First-principles data

compound, symmetry, case, functional, remark, result, expt.
Zr2GaN, Cm, -, DFT-HSE06, -, density of states within about 0.4 eV of the Fermi level 0.309 states/eV per atom, -
TaNbV, Imma, -, DFT-r2SCAN, -, mean distance from Nb to its 6 nearest neighbours 2.616 Å, -
ordered Ta0.5Nb0.5W2, P-3m1, -, DFT-r2SCAN, -, resistivity from phonons at 300 K (in the basal plane) 4.093 μΩ cm; resistivity from phonons at 300 K (along c) 4.345 μΩ cm; electron-phonon coupling constant λ 0.195; electrons' mean free path at 300 K 22.70 nm, -
Hf2SiB6, P6/mmm, -, RPA@r2SCAN, -, formation energy -0.35 eV/atom, -
Sn3ZnSSe3, R3m, -, DFT (LDA), -, formation energy -0.43 eV/atom, -
NaLuS2, R-3m, -1.5% equibiaxial strain in (0001), AM05, -, volume 21.0 Å³/atom, "unstrained NaLuS2 (R-3m): volume = 21.69 Å³/atom (300 K, diffraction)"
NbCo3Al2, P4/mmm, at p = 10 GPa, DFT-r2SCAN, -, lowest optical phonon at the zone centre (negative if imaginary) 148.4 cm⁻¹, -
Sr2RuGaN, P4/mmm, -, PBEsol+DMFT, -, largest lasting moment of a d shell in the paramagnet 0.106 μB; largest instantaneous moment of a d shell 1.508 μB; mass enhancement of the quasiparticles 1.081, -
Cs2NaInI4, P2/m, "+3% biaxial strain in the (001) plane, other dimensions held", DFT-r2SCAN, -, calculated band gap 3.11 eV, -
WV, Pm-3m, -, vdW-DF2, -, calculated band gap 0.00 eV, -
Mg2RhAu4, I4/mmm, -, LDA (VWN), -, density of states within about 0.2 eV of the Fermi level 0.342 states/eV per atom, -
InAlO3, R3m, -, DFT-PBEsol, -, long-wavelength refractive index (mean over directions) 2.003; birefringence (extraordinary less ordinary index) -0.066, -
BiAlO3, P4mm, at p = 10 GPa, mBEEF, -, volume 10.5 Å³/atom, -
TiRh3, R-3m, -, DFT-HSE06, -, calculated band gap 0.00 eV, "TiRh3 (Pm-3m): band gap = 0 eV (a metal, no gap)"
GaMg2Ge, R3m, -, DFT-r2SCAN, -, density 3.729 g/cm³; mean distance to the nearest neighbour 2.675 Å; lattice constant a 4.430 Å; lattice constant c 15.01 Å; mean distance from the Mg site to its 7 nearest neighbours 2.864 Å, -
Pb3Hg2Se5, R3m, -, HSE12, -, calculated band gap 1.23 eV, -
MgCdZn2S4, Cm, +1.6% biaxial strain in the (001) plane, PET-OMat-S (machine-learned potential), -, volume 22.6 Å³/atom, -
MnFe2Ni, R-3m, -, DFT-r2SCAN, -, density of states within about 0.2 eV of the Fermi level 0.771 states/eV per atom; mean Fermi velocity 3.276 10⁵ m/s; spin polarisation near the Fermi level -57.60 %; largest spin moment on one atom 3.457 μB, -
Pb3Ge2Se2Te3, Imm2, -, DFT-r2SCAN, -, electron effective mass 0.17 m_e, -
Na2TlInF6, R3, shear strain of +3% between the [0001] and [11-20] directions, DFT-r2SCAN, -, lowest optical phonon at the zone centre (negative if imaginary) 51.10 cm⁻¹; mean electronic relative permittivity 2.358; long-wavelength refractive index (mean over directions) 1.536, -
LiClF2, R-3m, -, AFQMC, -, cohesive energy 2.874 eV/atom, -
ordered Ga0.5Sc0.5YN2, Cm, -, DFT-r2SCAN, -, mean distance from the Y site to its 6 nearest neighbours 2.390 Å, -
Ta2NbSi, Ama2, "biaxially strained by +1% in the (010) plane, cell otherwise fixed", DFT-HSE06, -, calculated band gap 0.00 eV, -
BeAg2I4, I-42m, -, DFT-PBEsol, -, elastic constant C13 16.97 GPa; elastic constant C33 27.08 GPa; elastic constant C44 11.25 GPa; Poisson's ratio (Hill average) 0.326; longitudinal speed of sound in a polycrystal 2.289 km/s; transverse speed of sound in a polycrystal 1.164 km/s, -
2H-SiC, P63mc, -4.5% [0001] uniaxial strain, PBEsol on HSE06 bands + spin-orbit coupling, -, electron mobility at 300 K (mean over directions) 694.5 cm²/(V s); electron mobility at 300 K (along the stress) 478.2 cm²/(V s); hole mobility at 300 K (along the stress) 848.9 cm²/(V s), "unstrained SiC (4H, P63mc): hole mobility = 115 cm²/(V s) (298 K); unstrained SiC (phase not stated): electron mobility = 1000 cm²/(V s)"
Ti3Mo2WB6, C2, -, MACE-MPA-0 (machine-learned potential), -, formation energy -0.82 eV/atom, -
YAgTe2, C2/m, -, DFT-r2SCAN, -, mean distance from the Te site to its 5 nearest neighbours 3.064 Å, -
K2LiSb, R3m, -, DFT-PBEsol, without LO-TO splitting, highest zone-center phonon 263 cm-1, -
CuAu-ordered InGaP2, P-4m2, -1% uniaxial strain along [001], DFT-r2SCAN, -, calculated band gap 1.39 eV, "unstrained Ga0.5In0.5P (alloy, F-43m): band gap = 1.98 eV"
TlGa4AlSb6, P3m1, -, rev-vdW-DF2, -, volume 30.8 Å³/atom, -
MoP, P-6m2, -1% biaxial strain in the (11-20) plane, DFT-r2SCAN, -, "density of states within about 0.2 eV of the Fermi level 0.378 states/eV per atom; mean Fermi velocity 6.327 10⁵ m/s; Drude plasma energy (mean over directions) 5.525 eV; resistivity times mean free path, ρλ (mean over directions) 11.32 10⁻¹⁶ Ω m²; energy relative to the unstrained cell 4.365 meV/atom; mean in-plane stress, positive in tension -4.924 GPa", -
Ir3Li, P4/mmm, -, vdW-DF-cx, -, mean Fermi velocity 4.684 10⁵ m/s, -